DFT results

[DFT-LDA] Mo2ReSnS8 (Pmm2), Pmm2 atomic arrangement with 57% mixed pairs: near-Fermi-level density of states (DOS, window half-width ≈ 0.4 eV) = 0.381 states/eV per atom
[GGA-PBEsol] Sr3Ca3Ge10 (C2): near-Fermi-level density of states (DOS, window half-width ≈ 0.4 eV) = 0.356 states/eV per atom
[HSE] Ta12RhAuSb2 (Pmm2), under biaxial strain of +1.6% in the (001) plane: near-Fermi-level density of states (DOS, window half-width ≈ 0.4 eV) = 0.588 states/eV per atom, E_strained − E_unstrained = 12.89 meV/atom, avg. in-plane stress (+ = tension) = 6.979 GPa
[r²SCAN] W2MoSiC4 (P3m1), under biaxial strain of -3% in the (0001) plane: near-Fermi-level density of states (DOS, window half-width ≈ 0.4 eV) = 0.457 states/eV per atom, E_strained − E_unstrained = 27.72 meV/atom, avg. in-plane stress (+ = tension) = -13.15 GPa
[r²SCAN] Ta4Co7Ag (R-3m), -3% uniaxial strain parallel to [1-100]: near-Fermi-level density of states (DOS, window half-width ≈ 0.4 eV) = 1.025 states/eV per atom, spin polarisation near the Fermi level = -1.24 %, largest local spin magnetic moment μ_spin = 1.669 Bohr magnetons, E_strained − E_unstrained = 8.533 meV/atom, uniaxial normal stress (compression negative) = -7.171 GPa
[r²SCAN] WPS5 (C2/c): near-Fermi-level density of states (DOS, window half-width ≈ 0.4 eV) = 0.333 states/eV per atom
[PBEsol+D3(BJ)] AgTe2O5 (C2/c), under biaxial strain of +1.6% in the (001) plane: near-Fermi-level density of states (DOS, window half-width ≈ 0.4 eV) = 0.249 states/eV per atom
[AM05] L10 PtMn (remark: doubtful: the run may have ended in a false, metastable or unconverged electronic or spin state): near-Fermi-level density of states (DOS, window half-width ≈ 0.4 eV) = 0.644 states/eV per atom, largest local spin magnetic moment μ_spin = 3.410 Bohr magnetons [experiment: ordered moment = 4.3 μB (for Mn, at room temperature)]
[vdW-DF2] MnFeIr2Co2In2 (P-4m2), P-4m2 atomic arrangement with 67% mixed pairs: near-Fermi-level density of states (DOS, window half-width ≈ 0.4 eV) = 0.693 states/eV per atom, spin polarisation near the Fermi level = 1.42 %, largest local spin magnetic moment μ_spin = 3.367 Bohr magnetons
[HSE06+D3(BJ)] Zr4S5Se2Te (P3m1), 8 GPa (remark: doubtful: the average over energy may be far from the value at the Fermi level itself, and can even change the other way): near-Fermi-level density of states (DOS, window half-width ≈ 0.4 eV) = 0.231 states/eV per atom
[GGA-PBEsol] Ag3ReF7 (Cm): near-Fermi-level density of states (DOS, window half-width ≈ 0.4 eV) = 0.330 states/eV per atom, spin polarisation near the Fermi level = 90.02 %
[vdW-DF-C09] Ti3Se5 (C2/c): near-Fermi-level density of states (DOS, window half-width ≈ 0.4 eV) = 0.703 states/eV per atom